Computed values

1. ordered Zr0.4Ti0.6N [I4/mmm, no. 139]: RPBE electronic density of states near the Fermi level (within about 0.2 eV) 0.449 states/eV per atom
2. ZrTi3NbN5 [I4mm, no. 107], -1.2% biaxial strain in the (001) plane: r2SCAN meta-GGA electronic density of states near the Fermi level (within about 0.2 eV) 0.352 states/eV per atom, avg. in-plane stress (+ = tension) -8.789 GPa
3. LuSnPBr [R3m, no. 160], +1.5% uniaxial strain along [0001], other dimensions held: DFT-LDA electronic density of states near the Fermi level (within about 0.2 eV) 0.627 states/eV per atom, Fermi velocity averaged over the Fermi surface 2.319 10⁵ m/s
4. Ni3Sb [Pm-3m]: r2SCAN meta-GGA electronic density of states near the Fermi level (within about 0.2 eV) 0.844 states/eV per atom, Fermi velocity averaged over the Fermi surface 2.792 10⁵ m/s
5. MoPt2-type VNi2: DFT (PBEsol) electronic density of states near the Fermi level (within about 0.2 eV) 0.842 states/eV per atom, Fermi velocity averaged over the Fermi surface 3.528 10⁵ m/s
6. Ti2MoCu3 [P3m1]: DFT-LDA electronic density of states near the Fermi level (within about 0.2 eV) 0.953 states/eV per atom
7. δ-Al3Ni2 [P-3m1, no. 164], +1.6% uniaxial strain along [0001], other dimensions held: PW91 electronic density of states near the Fermi level (within about 0.2 eV) 0.269 states/eV per atom
8. Ti (titanium) [Fm-3m, no. 225]: DFT (PBE) electronic density of states near the Fermi level (within about 0.2 eV) 1.734 states/eV per atom, Fermi velocity averaged over the Fermi surface 3.348 10⁵ m/s, polarization-averaged intraband plasma energy 5.735 eV, bulk resistivity × MFP, directional mean 5.521 10⁻¹⁶ Ω m²; vs measured: Ti (P63/mmc): plasma energy 2.52 eV (Drude fit by eye to infrared optical constants)
9. BaSrNb2O6 [P4/mmm, no. 123]: DFT-LDA electronic density of states near the Fermi level (within about 0.2 eV) 0.257 states/eV per atom
10. NiCoIn [P63/mmc, no. 194]: PW91 electronic density of states near the Fermi level (within about 0.2 eV) 1.264 states/eV per atom, spin polarisation in the vicinity of the Fermi level -47.57 %, highest spin magnetic moment among all atomic sites 0.788 μ_B
11. C15 ScIr2 [Fd-3m, no. 227]: vdW-DF-C09 electronic density of states near the Fermi level (within about 0.2 eV) 0.626 states/eV per atom
12. CsCl-type ruthenium monosilicide [Pm-3m, no. 221], -1.5% uniaxial strain along [001]: RPBE (remark: doubtful) electronic density of states near the Fermi level (within about 0.2 eV) 0.138 states/eV per atom
13. Zr6CN3 [R3, no. 146]: DFT (PBE) electronic density of states near the Fermi level (within about 0.2 eV) 0.622 states/eV per atom
14. Pt3Cd3Sn2 [Pmm2, no. 25], +2% biaxial strain in the (001) plane: DFT (PBE) (remark: doubtful) electronic density of states near the Fermi level (within about 0.2 eV) 0.355 states/eV per atom
15. Sr2HfRuO6 [I4/m]: DFT (PBE) electronic density of states near the Fermi level (within about 0.2 eV) 0.282 states/eV per atom, spin polarisation in the vicinity of the Fermi level -98.77 %, highest spin magnetic moment among all atomic sites 1.401 μ_B
16. LiYInP2 [Pmmm, no. 47], on the lattice of LiYAgP2: LAK (remark: doubtful: the k-mesh, or the interpolation on it, may be too coarse) electronic density of states near the Fermi level (within about 0.2 eV) 0.308 states/eV per atom
17. Sr2MgIrO6 [Fm-3m], +2% biaxial strain in the (111) plane: LAK electronic density of states near the Fermi level (within about 0.2 eV) 0.725 states/eV per atom
18. InBP2 [R3m, no. 160], +3% biaxial strain in the (10-10) plane: DFT-LDA electronic density of states near the Fermi level (within about 0.2 eV) 0.105 states/eV per atom
19. Mg2AgCd [Fm-3m]: DFT-LDA electronic density of states near the Fermi level (within about 0.2 eV) 0.268 states/eV per atom, Fermi velocity averaged over the Fermi surface 12.75 10⁵ m/s
20. Cu2PbPAs [P4mm], at 8 GPa: DFT (PBE) electronic density of states near the Fermi level (within about 0.2 eV) 0.329 states/eV per atom
21. Ge2BiGaTe5 [P3m1, no. 156]: DFT-LDA electronic density of states near the Fermi level (within about 0.2 eV) 0.379 states/eV per atom
22. CdIn2SnO6 [P-6m2, no. 187]: DFT-LDA electronic density of states near the Fermi level (within about 0.2 eV) 0.099 states/eV per atom
23. ordered Ti0.5Zr0.5N [P-6m2, no. 187]: DFT (PBE) electronic density of states near the Fermi level (within about 0.2 eV) 0.273 states/eV per atom
24. body-centered cubic tantalum: AM05 electronic density of states near the Fermi level (within about 0.2 eV) 1.295 states/eV per atom, Fermi velocity averaged over the Fermi surface 6.144 10⁵ m/s
25. Hf4AlGeC2 [P-6m2, no. 187], on the lattice of Ti4AlGeC2: AM05 electronic density of states near the Fermi level (within about 0.2 eV) 0.340 states/eV per atom
26. CsCl-type ruthenium aluminide, -2.4% uniaxial strain along [110]: WC+SOC electronic density of states near the Fermi level (within about 0.2 eV) 0.781 states/eV per atom, Fermi velocity averaged over the Fermi surface 5.494 10⁵ m/s
27. ordered Hf0.25Ti0.75Si [Pm, no. 6], -4.5% biaxial strain in the (001) plane: DFT (PBE) electronic density of states near the Fermi level (within about 0.2 eV) 0.335 states/eV per atom, energy relative to the unstrained structure 57.43 meV/atom, avg. in-plane stress (+ = tension) -13.38 GPa
28. NbCrCN [P3m1, no. 156], on the lattice of NbWCN: DFT (PBEsol) (remark: doubtful) electronic density of states near the Fermi level (within about 0.2 eV) 0.235 states/eV per atom, Fermi velocity averaged over the Fermi surface 2.282 10⁵ m/s
29. Ge2SiC2 [R3m]: DFT (PBEsol) electronic density of states near the Fermi level (within about 0.2 eV) 0.252 states/eV per atom
30. ordered Ga0.5Al0.5 [R-3m, no. 166], -1% biaxial strain in the (0001) plane: LDA+SOC electronic density of states near the Fermi level (within about 0.2 eV) 0.406 states/eV per atom, Fermi velocity averaged over the Fermi surface 13.77 10⁵ m/s
31. Ru4C3Si [R3, no. 146]: DFT (PBE) electronic density of states near the Fermi level (within about 0.2 eV) 0.534 states/eV per atom
32. NbReS2Se2 [P-6m2]: rev-vdW-DF2 electronic density of states near the Fermi level (within about 0.2 eV) 0.740 states/eV per atom, spin polarisation in the vicinity of the Fermi level 11.90 %, highest spin magnetic moment among all atomic sites 0.278 μ_B